PET-OMAD-S (machine-learned potential) predicts that rhombohedral Al2B4N5P (No. 146) has a volume of 9 A^3/atom.
Experimentally, ZnGa2Se4 (I-4) has a band gap of 2.2 eV (defect chalcopyrite, 298 K, approximate). HSE06@PBE predicts that defect chalcopyrite ZnGa2Se4 (No. 82) has a calculated E_gap of 2.4 eV.
DFT (PBEsol) predicts that cubic Cu6SnSb (No. 225) has a bulk modulus B of 130 GPa.
r²SCAN+D3(BJ)-ATM predicts that cubic RbTaF6 (No. 225) (uniaxial [001] strain of +1%) has a static dielectric constant κ of 3.
r²SCAN+D3(BJ) predicts that monoclinic Hf2PtSe3Te3 (No. 8) (uniaxial [010] strain of -3%) has a calculated Eg (direct) of 0.411 eV.
HSE06 hybrid DFT gives Hf2Ti2As (P-3m1) a calculated E_gap of 0.0 eV.
Experimentally, unstrained NbN (P63/mmc) has a volume of 10.55 Å³/atom (diffraction). r²SCAN+rVV10 gives anti-NiAs-type NbN (uniaxial [0001] strain of -0.8%) a volume of 11 A^3/atom.
mBEEF gives rhombohedral Mg2AuN (No. 160) a volume of 14 A^3/atom.
r²SCAN+D4 gives tetragonal Hg2CdZnTe4 (No. 82) a calculated Eg (direct) of 0.456 eV.
DFT (PBEsol) predicts that monoclinic In5P3As2 (No. 5) has a lowest ω_opt(Γ) (< 0 if imaginary) of 63.24 cm⁻¹.
r2SCAN meta-GGA gives tetra-auricupride (AuCu) (uniaxial [110] strain of +1%) a density of electronic states g(E) within roughly 0.2 eV on either side of the Fermi level of 0.289 states/eV per atom, a ⟨vF⟩ of 10.01 10⁵ m/s, a strain-induced change in total energy of 0.363 meV per atom and a tension-positive uniaxial stress of 0.728 GPa.
DFT (PBEsol) gives tetragonal Nb2VRh (No. 123) (+4.5% (001) biaxial strain) a lowest ω_opt(Γ) (< 0 if imaginary) of 112.8 cm⁻¹.
r2SCAN meta-GGA gives orthorhombic ZnAl2O4 (No. 63) a hole effective mass (harmonic mean over directions) of 1.445 m₀.
PBEsol+D3(BJ) gives cubic BaSnF6 (No. 225) a mean electronic dielectric constant ε∞ of 1.836, a long-wavelength index of refraction (isotropic average) of 1.355 and a birefringence (ne − no) of 0.000.
HSE12s predicts that orthorhombic NbRuMo2 (No. 44) has a calculated E_gap of 0.0 eV.
As measured, CuAlSe2 (chalcopyrite, I-42d) has a band gap of 2.71 eV. HSE06+D3(BJ) predicts that CuAu-ordered CuAlSe2 (P-4m2) has a calculated E_gap of 2.1 eV.